With r²SCAN+D3(BJ), we obtain for Cu$_2$LiMg$_3$ (P4/mmm, No. 123) a near-Fermi-level density of states (DOS, window half-width ≈ 0.2 eV) of 0.329 states/eV per atom.
With r2SCAN meta-GGA, we obtain for BaCaPb$_4$ (Pnma, No. 62) (+1.5% (010) biaxial strain) a near-Fermi-level density of states (DOS, window half-width ≈ 0.4 eV) of 0.474 states/eV per atom, a strain energy per atom of 3.027 meV atom⁻¹ and an avg. in-plane stress (+ = tension) of 0.853 GPa.
Calculations on double perovskite Ba$_2$MoO$_6$Zn with RPA@r²SCAN yield a formation enthalpy of -2.6 eV atom⁻¹.
Calculations on MoN$_5$Ti$_3$V (R3m, No. 160) with HSE06 hybrid DFT yield a formation enthalpy of -1.3 eV atom⁻¹.
Calculations on silicon disulfide (Pa$\bar{3}$, No. 205) with r²SCAN+D3(BJ) yield a cell volume per atom of 15 Å3/atom. As measured, SiS2 (I-42d) has a volume of 21.34 Å³/atom (diffraction).
With PBEsol+DMFT, we obtain for Co$_4$Ga$_3$Mo (I4/mmm, No. 139) a highest long-lived on-site d-electron moment in the paramagnetic (PM) phase of 0.439 μB, a largest instantaneous d-shell moment m$_{inst}$ of 1.720 μB and a quasiparticle mass enhancement factor m*/m$_b$ of 1.772.
With r2SCAN meta-GGA, we obtain for MgPb$_3$Se$_2$Te$_2$ (R3m, No. 160) a formation enthalpy of -0.7 eV atom⁻¹.
With TASK, we obtain for arsenic trichloride (R$\bar{3}$, No. 148) (at 2 GPa) a calculated minimum direct band gap of 4.793 eV.
With PET-OMat-S (machine-learned potential), we obtain for Co$_2$Fe$_5$Ni (R3m, No. 160) an elastic stiffness coefficient c$_{44}$ of 64.02 GPa, a Poisson's ratio (Voigt–Reuss–Hill average) of 0.312, a longitudinal wave speed c$_L$ in a polycrystal of 5.730 km/s, a speed of sound (shear waves, polycrystal) of 2.992 km/s and an elastic Debye temperature θ$_D$ of 442.5 K.
Calculations on Co3Ge2S2 (R-3m) (+2.25% shear strain between [0001] and [1-100]) with DFT (PBEsol) yield a near-Fermi-level density of states (DOS, window half-width ≈ 0.2 eV) of 0.633 states/eV per atom, a spin polarization around the Fermi energy of 13.32 %, a highest spin magnetic moment among all atomic sites of 0.149 μB, a strain energy per atom of 1.613 meV atom⁻¹ and a shearing stress of 1.717 GPa.
Calculations on TiV3S2Se4Te2 (P3m1) with r²SCAN+D3(BJ) yield a near-Fermi-level density of states (DOS, window half-width ≈ 0.4 eV) of 0.405 states/eV per atom, a spin polarization around the Fermi energy of 18.80 % and a highest spin magnetic moment among all atomic sites of 1.204 μB.
With DD-r²SCANH, we obtain for B$_6$CNa (Amm2, No. 38) (+2% (001) biaxial strain) (remark: doubtful: the k-points may have missed a band edge, or a crossing of bands) a calculated E$_{gap}$ of 2.5 eV.
With GLLB-SC, we obtain for STe$_2$Zn$_3$ (P3m1, No. 156) (-0.5% [1$\bar{1}$00] uniaxial strain) a direction-averaged hole mass m$_h$ (harmonic mean) of 0.301 m_e.
Calculations on MnPb$_2$ (I4/mcm, No. 140) (fixed MnSn$_2$ cell) with r2SCAN meta-GGA yield a near-Fermi-level density of states (DOS, window half-width ≈ 0.4 eV) of 0.626 states/eV per atom, a spin polarization around the Fermi energy of -37.54 % and a highest spin magnetic moment among all atomic sites of 3.825 μB.
Calculations on MnPd2Al (I4/mmm) (on the lattice of MnPd2Ga) with r2SCAN meta-GGA yield a magnetic moment per atom of 1.1 μ_B/atom.
Calculations on CoPt5 (P4/mmm) with PBEsol+DMFT yield a highest long-lived on-site d-electron moment in the paramagnetic (PM) phase of 1.384 μB, a largest instantaneous d-shell moment m$_{inst}$ of 1.830 μB and a quasiparticle mass enhancement factor m*/m$_b$ of 1.941.